* Mg4Zn4S5Se3 (space group P3m1), Cu substituting for Zn (site 4 of 4), 1 in 12: DFT (PBEsol) (remark: doubtful: the moment doesn't fit the electron count, so bands are partly filled on this k-mesh) theoretical widest band gap in the vicinity of the Fermi level 1.179 eV, theoretical HOMO-LUMO energy gap ΔEHL 0.000 eV
* honeycomb lithium iridate: DSH+SOC theoretical widest band gap in the vicinity of the Fermi level 2.173 eV, theoretical HOMO-LUMO energy gap ΔEHL 1.697 eV; vs measured: band gap = 0.34 eV (optical conductivity onset)
* beta-magnesium molybdate, substitutional Au on the Mg site (AuMg) (site 2 of 2), site fraction 1/4: HSEsol theoretical widest band gap in the vicinity of the Fermi level 2.128 eV, theoretical HOMO-LUMO energy gap ΔEHL 2.128 eV, total spin magnetic moment of the cell 1 μB, maximum spin magnetic moment on a single atom 0.588 μB; vs measured: undoped MgMoO4 (C2/m): band gap = 4.97 eV (single crystal, optical absorption edge)
* Cu2 Hg1 S3 Si1 Te1 (space group Cm): HSE06 hybrid DFT theoretical widest band gap in the vicinity of the Fermi level 1.230 eV, theoretical HOMO-LUMO energy gap ΔEHL 1.230 eV